DFT results

crystal, symmetry, system, observed, functional, remark, result
ScNi4Ga8, "I4/mmm, #139", -, -, DFT-PBE, -, largest spin moment on one atom 0.000 μB
Na2PtCrF7, "Cc, #9", -, -, DFT-r2SCAN, -, largest spin moment on one atom 2.850 μB
KCrSe2, "R-3m, #166", +1% biaxial strain in the (0001) plane, -, PW91, -, largest spin moment on one atom 3.132 μB
Ni4SiO7, "P6_3, #173", -, -, DFT-r2SCAN, -, largest spin moment on one atom 1.650 μB
LaBiV2O7, "Imma, #74", -, -, DFT-r2SCAN, -, largest spin moment on one atom 1.040 μB
Sr2MnS3O9, P-1, -, -, PBE+U, -, largest spin moment on one atom 4.630 μB
MgZnFe2F10, C2, -, -, PBE0, not the ground state, largest spin moment on one atom 4.069 μB
NiWO4, P2/c, -, "ordered moment = 2.25 μB (single crystal, for Ni, single-crystal neutron diffraction)", mBJ, -, largest spin moment on one atom 1.798 μB
cubic perovskite SrFeO3, Pm-3m, spins alternating (001) planes, "SrFeO3 (perovskite, Pm-3m): ordered moment = 2.7 μB (for Fe, 77 K, helical spin structure)", DFT-PBEsol, -, largest spin moment on one atom 2.783 μB; energy relative to the ferromagnetic start 99.17 meV per Fe atom
EuTiO3, "Pm-3m, #221", -, -, DFT-PBEsol, -, largest spin moment on one atom 6.492 μB
Li2Cr3TeO8, "R-3m, #166", -, -, revTPSS, -, largest spin moment on one atom 2.708 μB
LiCoF4, "P2_1/c, #14", -, "ordered moment = 3.62 μB (for Co, at 2 K, by neutron diffraction, on a powder)", DFT-PBE, not the ground state, largest spin moment on one atom 2.941 μB
Pb2FeNbO6, "Pmm2, #25", spins alternating (100) planes, "PbFe0.5Nb0.5O3 (alloy, rhombohedral perovskite, R3): ordered moment = 2.55 μB (polycrystal, for Fe, 4.2 K, neutron diffraction)", DFT-PBEsol, -, largest spin moment on one atom 3.749 μB
AgVGe2O6, "C2/c, #15", -, -, PBE+U, -, largest spin moment on one atom 1.890 μB
Cs3MnCu2F9, "P4/mmm, #123", -, -, DFT-r2SCAN, -, largest spin moment on one atom 4.500 μB
FeSb2O4, P42/mbc, -, "ordered moment = 3.8 μB (for Fe, 4.2 K)", DFT-r2SCAN, -, largest spin moment on one atom 3.630 μB
KGdSeTe, "R3m, #160", +1.5% biaxial strain in the (0001) plane, -, DFT-PBE, -, "largest spin moment on one atom 6.761 μB; energy relative to the unstrained cell 2.751 meV/atom; mean in-plane stress, positive in tension 0.922 GPa"
Gd6Pt13Al4, Im-3m, -, -, PBE+U, -, largest spin moment on one atom 6.910 μB
CuIn2SnO6, "P-6m2, #187", -, -, DFT-HSE06, -, largest spin moment on one atom 0.769 μB
wurtzite MnTe, -, at 3 GPa, "MnTe (NiAs type, P63/mmc) at ambient pressure: ordered moment = 5 μB (for Mn)", DFT-r2SCAN, -, largest spin moment on one atom 4.457 μB
CdMnS2, "C2/m, #12", -, -, DFT (LDA), -, largest spin moment on one atom 4.545 μB
Gd4CuCoO8, "Cmmm, #65", -, -, PBE+U, -, largest spin moment on one atom 6.850 μB
Nd2O3, P-3m1, -, "ordered moment = 1.87 μB (for Nd, give or take 0.1, at 0.28 K, by neutron diffraction, on a polycrystal)", DFT-PBE, -, largest spin moment on one atom 2.975 μB
BaV3O6, "R3m, #160", -, -, DFT-r2SCAN, -, largest spin moment on one atom 1.660 μB